DFT results

Q: What does r2SCAN+rVV10 give for hexagonal CaAgBi (space group P63mc)?
A: The K_0 is 53 GPa.

Q: What does DFT (r2SCAN) give for rhombohedral RhBO3 (space group R-3c) (temperature: 300)?
A: The c-axis κ_lat at room temperature from first-principles Boltzmann transport (r²SCAN) is 58.18 W/m·K.

Task: estimate the r2SCAN with spin-orbit coupling result for hexagonal RaZrSe3 (space group P63/mmc).
Answer: E_inv (r2SCAN, negative for inverted bands) -0.09 eV

Q: What does r2SCAN, Reuss's bound at 300 K give for MnP-type cobalt arsenide?
A: The bulk modulus in the Reuss approximation at room temperature from the r2SCAN meta-GGA is 150.4 GPa.
Experimentally, it has a bulk modulus of 123 GPa (MnP-type orthorhombic, high-pressure diffraction).

Q: What does DFT (r2SCAN) give for zinc-blende boron nitride?
A: The K_0 is 392 GPa.
In the lab, it shows a bulk modulus of 387 GPa (cubic).

Task: estimate the r2SCAN+rVV10 result for Pb25Mg7Se8S24 (space group R3m).
Answer: modulus of elasticity in shear 30 GPa and modulus of elasticity 76 GPa

Task: estimate the linear response in r2SCAN result for tetragonal CoNi4Zn2Si8 (space group I4/m) (spin-orbit: if heavy).
Answer: electron-phonon coupling strength 0.48

Q: What does G0W0 from r2SCAN give for alpha-molybdenum diboride?
A: The hot-electron lifetime at 2 eV (G0W0) is 4.0 fs, the G0W0 electron inelastic scattering length at 2 eV is 2.3 nm, the G0W0 electron inelastic scattering length at 5 eV is 1.2 nm, the hot-hole lifetime at 2 eV (G0W0) is 5.1 fs and the inelastic scattering length of holes at 2 eV in the G0W0 approximation is 3.8 nm.

Q: What does hybrid DFT (HSE06) give for monoclinic SiB4O8 (space group C2) (temperature: 300)?
A: The largest principal value of the lattice thermal conductivity tensor at room temperature (HSE06, phonon BTE) is 81.39 W/m·K, the isotopically pure mean κ_L at room temperature (HSE06, BTE) is 63.10 W/m·K, the τ_4ph⁻¹/τ_tot⁻¹ for heat-carrying phonons at room temperature (HSE06, Boltzmann equation) is 5.2 %, the thermal-conductivity-weighted median phonon mean free path at room temperature from HSE06 BTE calculations is 208.7 nm, the κ_ph(300 K) along a from HSE06 Boltzmann transport calculations is 79.98 W/m·K and the b-axis lattice thermal conductivity at room temperature (HSE06, phonon BTE) is 56.03 W/m·K.

Q: What does isotropic Eliashberg theory in r2SCAN give for tetragonal Sc5SiSe4 (space group I4/m)?
A: The r2SCAN superconducting transition temperature from isotropic Eliashberg theory including any spin-orbit correction is 0.0 K.

Q: What does DFT (r2SCAN) give for the (102) surface of Au2InAlTe4 (space group I-4)?
A: The γ_surf is 0.25 J m-2.

Task: estimate the r2SCAN+rVV10 result for rhombohedral Ge2Te3 (space group R-3).
Answer: average volume per atom 33.6 Å^3/atom

Q: What does DFT (r2SCAN) give for tetragonal OsIr2ZnGa2Ge2 (space group P-4n2)?
A: The magnetic moment is 0.00 μB/atom.

Q: What does HSE06+D3 give for tetragonal CdZnTe2 (space group I-42d)?
A: The average volume per atom is 30.3 Å^3/atom.

Task: estimate the r2SCAN+rVV10 result for orthorhombic scandium oxybromide (space group Pmmn).
Answer: heat of formation -3.08 eV/atom

Q: What does TASK give for Al2GeO5 (space group Pnma)?
A: The TASK-calculated energy separation between the lowest direct gap and the fundamental gap is 0.03 eV.

Q: What does Boltzmann equation in PET-MAD, on a structure that the potential relaxed and DFT didn't give for rhombohedral Ba4HfW2O12 (space group R-3m) (temperature: 300)?
A: The off-diagonal share of the lattice thermal conductivity at room temperature in an MLIP-based BTE calculation is 11.90 %, the proportion of heat-carrying phonon scattering due to 4-phonon interactions at room temperature (Peierls-Boltzmann equation, machine-learning force field) is 7.2 %, the mean free path above which phonons carry half of the heat at room temperature (Boltzmann transport, machine-learned potential) is 13.0 nm, the lattice contribution to the a-axis thermal conductivity at room temperature (MLFF + BTE) is 3.94 W/m·K, the BTE-calculated LTC along the b axis at room temperature using a machine-learning force field (MLFF) is 3.94 W/m·K and the κ_L along c at room temperature (MLIP-BTE) is 2.46 W/m·K.

Task: estimate the DFT (r2SCAN) result for rhombohedral NaLiYScSeS3 (space group R3m).
Answer: ρ_calc 3.21 g/cm3, formation energy ΔE_cp relative to the most competing phases 51 meV atom⁻¹ and cohesive energy 4.77 eV/atom

Q: What does r2SCAN+rVV10 give for the (211) surface plane of tetragonal InSn2Br5 (space group I4/mcm)?
A: The γ_surf is 0.25 J m-2.

Q: What does hybrid DFT (HSE06) give for trigonal PtRe2O6 (space group P-31m)?
A: The calculated E_g (direct) is 1.18 eV and the calculated band gap in the presence of spin-orbit coupling is 0.70 eV.

Task: estimate the r2SCAN+U result for orthorhombic Sr2NiO3 (space group Immm).
Answer: heat of formation -2.40 eV/atom

Task: estimate the r2SCAN+rVV10 result for monoclinic Ga7AsN8 (space group Cm).
Answer: heat of formation -0.56 eV/atom

Task: estimate the r2SCAN, with independent particles result for LiZr3TaN6 (space group C2) (gap: own, wavelength: 248, period: 100, width: 30, height: 150).
Answer: refractive index n of the film at 248 nm 2.47 and k_film(248 nm) 1.61

Q: What does Meep, on r2SCAN give for cubic NaBaNb2O6 (space group Fm-3m)?
A: The wire grid polariser extinction ratio (ER) at 248 nm is 23.2 dB and the wire grid polariser transmission at 248 nm is 50 %.

Q: What does r2SCAN0 give for cubic cesium aluminate (space group Fd-3m)?
A: The magnetic moment is 0.00 μB/atom.

Task: estimate the MPB, on r2SCAN with the gap of HSE06 result for calcite-type gallium borate.
Answer: minimum wavelength for anomalous GVD in a waveguide 511 nm

Q: What does DFT (r2SCAN) give for tetragonal HfTiN2 (space group P4/mmm)?
A: The heat of formation is -1.89 eV/atom.

Q: What does DFT (r2SCAN) give for Li3In3Ge2 (space group P63/mcm)?
A: The average volume per atom is 19.6 Å^3/atom.

Q: What does r2SCAN+U give for NiPtRh2O6 (space group R3)?
A: The ρ_calc is 8.73 g/cm3 and the formation energy ΔE_cp relative to the most competing phases is 51 meV atom⁻¹.

Task: estimate the DFT (PBEsol) result for the (113) surface plane of tetragonal Sc2Al5Si (space group P4/mmm).
Answer: γ_surf 1.25 J m-2

Task: estimate the the bands' velocities (r2SCAN, with PBEsol's spin-orbit correction) result for orthorhombic WMoB4 (space group Pmmn) (spin-orbit: if heavy).
Answer: plasma frequency ω_p (r²SCAN, with any spin-orbit correction) 2.82 eV

Q: What does r2SCAN+U give for monoclinic Sr3LaAgMn2O9 (space group Cc)?
A: The heat of formation is -2.56 eV/atom.